DFT results

crystal & space group & method & volume per atom [Å³/atom] & observed \\
\hline
CoCO3 & Pnma & r2SCAN+U & 9.7 & CoCO3 (R-3c): volume = 9.39 Å³/atom (diffraction) \\
Ag$_5$BiSe$_4$ & C2/m, monoclinic & r²SCAN & 23.0 & - \\
C32H36AsClNO4Rh & P1 & r2SCAN+rVV10 & 9.4 & - \\
Ag$_2$B$_2$NiO$_6$ & C2/m, monoclinic & r2SCAN+U & 10.7 & - \\
MgSr$_6$Zn$_2$ & Immm, orthorhombic & r²SCAN & 40.5 & - \\
La$_3$OPd & Pnma, orthorhombic & r²SCAN & 24.7 & - \\
AuNi$_2$Si$_4$ & R-3m, rhombohedral & r²SCAN & 14.0 & - \\
ponomarevite (Cl$_{10}$Cu$_4$K$_4$O) & - & r²SCAN & 24.9 & volume = 24.91 Å³/atom (diffraction) \\
η-carbide Mn$_3$W$_3$C & - & r²SCAN & 12.8 & - \\
As$_2$Ni$_9$Ti & P4/mmm, tetragonal & r²SCAN & 11.3 & - \\
Sr3TiTa4O15 & Pc & r²SCAN & 13.3 & - \\
Fr$_2$O$_2$Pd & Immm, orthorhombic & r²SCAN & 21.8 & - \\
LiCdInCl6 & P-31c & r²SCAN & 22.9 & - \\
MgPd2In & P4/mmm & r²SCAN & 16.6 & - \\
AtTe$_2$Tl$_5$ & I4/mcm, tetragonal & r2SCAN+rVV10 & 34.9 & - \\
Gd$_2$RuSi$_2$ & C2/m, monoclinic & r²SCAN & 20.2 & - \\
K$_3$Na$_2$P$_3$Si & Cmce, orthorhombic & r2SCAN+rVV10 & 25.3 & - \\
LaMo$_2$O$_8$Y & I-4, tetragonal & r2SCAN+U & 13.3 & - \\
AlPtSc$_2$ & P4/mmm, tetragonal & r²SCAN & 18.4 & - \\
NpO$_5$Tl$_4$ & I4/m, tetragonal & r²SCAN & 19.4 & - \\
Be$_2$F$_8$RbTl & C2/m, monoclinic & r²SCAN & 15.4 & - \\
Ba$_4$RhSb & C2/c, monoclinic & r²SCAN & 41.9 & - \\
CaF$_8$HfLi$_2$ & I-4, tetragonal & r²SCAN & 11.3 & volume = 11.43 Å³/atom (diffraction) \\
In$_8$Mg$_4$Ni$_3$ & P-4m2, tetragonal & r²SCAN & 20.6 & - \\
Cu$_3$MgPd$_4$ & P4/mmm, tetragonal & r²SCAN & 13.7 & - \\
ScTaRuIr & F-43m & r²SCAN & 16.1 & - \\
Am$_2$C$_3$N$_6$ & C2/m, monoclinic & r²SCAN & 13.8 & - \\
Ag$_3$Al$_4$AuCa$_2$ & P-4m2, tetragonal & r²SCAN & 20.6 & - \\
LaPt2GaGe & P4/nmm & r²SCAN & 19.5 & - \\
Br$_6$Li$_2$Pu & P-31m, trigonal & r2SCAN+rVV10 & 28.0 & - \\
K$_2$O$_6$PuY & Fm-3m, cubic & r2SCAN+U & 15.3 & - \\
Co$_5$Fe$_6$Mn & Cmmm, orthorhombic & r²SCAN & 11.6 & - \\